compound, space group, case, functional, remark, result, experiment
BaCdC2O6, R-3m, -, PBEsol+D3(BJ), -, calculated band gap 2.7 eV, -
TiTaS2Se2, No. 187, -, PBE+D3(BJ), -, density of electronic states g(E) within roughly 0.2 eV on either side of the Fermi level 0.481 states/eV per atom, -
TaVSe4, No. 187, -1.6% (0001) biaxial strain, PBE+rVV10L, -, net magnetization 0.1 μB per atom, -
manganese bismuthide (MnBi), No. 194, P = 1.5 GPa, revTPSS, -, V/N 22 Å^3/atom, MnBi (P63/mmc) at ambient pressure: volume 24.50 Å³/atom (diffraction)
rh-diindium trioxide, -, uniaxial [0001] strain of -1.5%, PBEsol, -, mean transverse normal strain 0.401 %, -
MgCdZn4O6, P3m1, -, PBEsol, -, effective mass of electrons 0.14 m0, -
Cu3Au-type Cu3Pd, -, +2% (111) biaxial strain, r2SCAN+SOC, -, calculated band gap 0.0 eV, "unstrained Cu3Pd (Fm-3m): band gap 0 eV (a metal, no gap)"
VTiWNbO8, No. 8, -, MACE-MPA-0 (machine-learned potential), -, bulk modulus 138 GPa, -
Ga5Cd3, No. 25, -, revPBE+D3, doubtful: it includes the strain energy of another functional's geometry, formation enthalpy 0.0 eV atom⁻¹, -
InMnO3, P63/mmc, -0.8% biaxial strain in the (0001) plane, TPSS, not the ground state, net magnetization 0.8 μB per atom, -
ordered InSb0.25As0.75, No. 215, -, PBEsol, -, V/N 31 Å^3/atom, -
Sr2Tl2NP, Pmmm, -, PBEsol, -, V/N 27 Å^3/atom, -
ordered Cd0.5Zn0.5S0.5Se0.5, No. 156, -, PBEsol, -, D_calc 5.104 g/cm3; ⟨dNN⟩ 2.441 Å; cell length a 4.015 Å; c lattice constant 6.729 Å; ⟨d⟩ from the Cd site to its 4 NNs 2.562 Å, -
AlNaSi, No. 129, +2.25% (001) biaxial strain, r²SCAN, -, V/N 21 Å^3/atom, unstrained AlNaSi (P4/nmm): volume 21.03 Å³/atom (diffraction)
ordered WS0.5Se1.5, -, "two-dimensional structure, uniaxial ΔL/L0 = +1.6% along the in-plane direction orthogonal to a shortest lattice vector", PET-MAD-S 1.6+D3(BJ) (machine-learned potential), -, strain energy 2.859 meV atom⁻¹; uniaxial membrane stress (negative in compression) 1.829 N/m, -
Cd2ZnF6, Immm, at 12 GPa, LDA, -, effective mass of electrons 0.37 m0, -
Ta2NbN3, Imm2, Imm2 order with 50% unlike pairs, PBEsol, -, density of electronic states g(E) within roughly 0.4 eV on either side of the Fermi level 0.082 states/eV per atom, -
NiRuSi2, No. 123, P = 6 GPa, r²SCAN, without LO-TO splitting, highest optical phonon frequency at Γ 473 cm^-1, -
Co2RhAl, No. 47, -, PBEsol, -, V/N 12 Å^3/atom, -
Pd2CsO3, No. 166, -, MACE-MPA-0 (machine-learned potential), -, arithmetic mean of the Voigt and Reuss shear moduli 18.76 GPa; aggregate Young's modulus Y (VRH) 50.21 GPa; elastic stiffness constant C11 92.61 GPa; elastic stiffness constant C12 46.00 GPa; elastic stiffness constant C13 28.35 GPa; elastic stiffness constant C33 79.71 GPa, -
AuCu3Sn4, P2/m, +1.5% biaxial strain in the (001) plane, WC, -, density of electronic states g(E) within roughly 0.2 eV on either side of the Fermi level 0.327 states/eV per atom, -
VCrO3F, No. 63, -, r²SCAN, -, largest atomic spin magnetic moment 2.870 μ_B, -
hcp elemental ruthenium, No. 194, -, PBEsol, -, D_calc 12.62 g/cm3; ⟨dNN⟩ 2.629 Å; cell length a 2.691 Å; c lattice constant 4.241 Å; ⟨d⟩ from the Ru site to its 12 NNs 2.660 Å, "density 12370 kg/m³, or 12.37 g/cm³ (293 K), a = 2.706, c = 4.282 Å (hcp, 293 K)"
In2Sc3YN6, No. 8, "under uniaxial strain of -2.25% in the [100] direction, other dimensions fixed", PBE, -, strain energy 6.090 meV atom⁻¹; uniaxial stress (tension positive) -6.930 GPa, -